Crystal	Space group	System	Method	Remark	Result	observed
Al<sub>4</sub>GaP<sub>4</sub>As	Imm2, #44	-	DD-r²SCANH	-	calculated minimum direct energy gap 2.564 eV	-
TiNbNi<sub>2</sub>Zn<sub>2</sub>	P-3m1, #164	P = 20 GPa	PBEsol	without LO-TO splitting	top zone-centre optical mode 363 cm⁻¹	-
HfZn2	P6/mmm	-	rSCAN	-	average volume per atom 16.5 A^3/atom	HfZn2 (Fd-3m): volume = 16.34 Å³/atom (diffraction)
In4GaP2Sb3	R3m	-2% biaxial strain in the (0001) plane	HSE06	-	calculated electronic band gap 0.00 eV	-
Sr2Cu2PAs	P-6m2	-	HSE12+SOC	doubtful	calculated electronic band gap 0.82 eV	-
CrB-type ScGa	-	-	r²SCAN	-	resistivity ρ at 300 K 34.5 μΩ-cm	-
SrCaAgP	F-43m, #216	-	PET-OMAD-S (machine-learned potential)	-	v<sub>L</sub> (polycrystal) 4.186 km s⁻¹; isotropic aggregate V<sub>S</sub> 2.380 km s⁻¹; Debye temperature from elastic constants 273.7 K	-
Ca2AlF8	C2/m	+3% shear strain between [100] and [010]	HSE06	-	calculated electronic band gap 0.00 eV	-
magnesium germanium nitride (MgGeN<sub>2</sub>)	R-3m, #166	biaxially strained by -3% in the (10-10) plane	PET-OMat-S+D3(BJ) (machine-learned potential)	-	strain energy E<sub>s</sub> 25.27 meV per atom; avg. in-plane stress (+ = tension) -15.45 GPa	-
LaNi2As2	I4/mmm	+1.5% biaxial strain in the (001) plane	r²SCAN-L	-	average volume per atom 17.5 A^3/atom	-
Ag3Al5	P-6m2	-	rSCAN	doubtful	density of states within about 0.2 eV of the Fermi energy 0.318 states/eV per atom	-
MgRhPdGa	F-43m	-	PET-OMAD-S (machine-learned potential)	-	wavenumber of the lowest-lying optical phonon at the Brillouin zone centre (negative if imaginary) 150.7 cm⁻¹	-
Pd<sub>3</sub>PtAl<sub>8</sub>	Pm-3m, #221	-	PBEsol	-	B<sub>0</sub> 125 GPa	-
Ge2Si3	R-3m	-	PBEsol+SOC	doubtful: it includes the strain energy of another functional's geometry	enthalpy of formation 0.02 eV per atom	-
tin (Sn)	Cmcm, #63	-	GFN1-xTB (tight binding)	-	average volume per atom 37.2 A^3/atom	Sn (I41/amd): volume = 27.06 Å³/atom (298 K, diffraction)
Hf<sub>2</sub>CoN	Cmcm, #63	-	PET-OMat-S (machine-learned potential)	without LO-TO splitting	top zone-centre optical mode 498 cm⁻¹	-